DFT results

| Formula | Space group | Case | Theory | Remark | Result | experiment |
|---|---|---|---|---|---|---|
| MnFe2Si | P4/mmm | spins up-up-down | LDA (VWN) | - | mean density of states in a window of roughly ±0.4 eV centred on E_F 0.946 states/eV per atom; near-E_F spin polarization 21.83 %; maximum atom-resolved spin moment 2.451 μ_B; energy relative to the solution from a ferromagnetic initial guess 88.52 meV per Mn atom | - |
| C18H10Cl2N2O4 | P21/c | - | r2SCAN+rVV10 | doubtful: it includes the strain energy of another functional's geometry | heat of formation -0.21 eV per atom | - |
| Zr2CoNi | Amm2 | -3% uniaxial strain parallel to [001] | vdW-DF-C09 | - | mean density of states in a window of roughly ±0.2 eV centred on E_F 0.828 states/eV per atom; average Fermi velocity 3.110 10⁵ m/s | - |
| Li3NbO4 (lithium orthoniobate) | I4/mmm | - | M11 | - | computed bandgap energy 8.05 eV | - |
| ε-iron monosilicide | - | under 12 GPa | PET-OMat-S (machine-learned potential) | without LO-TO splitting | highest phonon wavenumber at q = 0 (without LO–TO splitting) 503 1/cm | FeSi (cubic B20, P213) at ambient pressure: highest zone-centre phonon 436 cm⁻¹ (Raman scattering) |
| Mn3Ni2Cu | P3m1 | - | PET-OMat-S (machine-learned potential) | without LO-TO splitting | highest phonon wavenumber at q = 0 (without LO–TO splitting) 334 1/cm | - |
| CAl4Br6O | R3m | - | SevenNet-0+D3(BJ) (machine-learned potential) | - | frequency of the lowest Γ-point optical mode (negative values denote imaginary frequencies) -98.48 1/cm | - |
| C6H8Bi8S8 | C2/m | under 3 GPa | rVV10 | - | atomic volume 18.4 Å^3/atom | - |
| Pt4NiGa | Cmmm | no spin | PBEsol | - | atomic volume 14.0 Å^3/atom | - |
| RbBrCl2 | R-3m | (0001)-plane biaxial strain: +1% | evGW@r2SCAN | - | computed bandgap energy 6.18 eV | - |
| CeNiAlSi3 | Cmcm | - | MS1 | doubtful: it includes the strain energy of another functional's geometry | heat of formation -0.37 eV per atom | - |
| YPt2B2C (yttrium platinum borocarbide) | I4/mmm | +2% uniaxial strain parallel to [001] | PBEsol | - | atomic volume 12.8 Å^3/atom | - |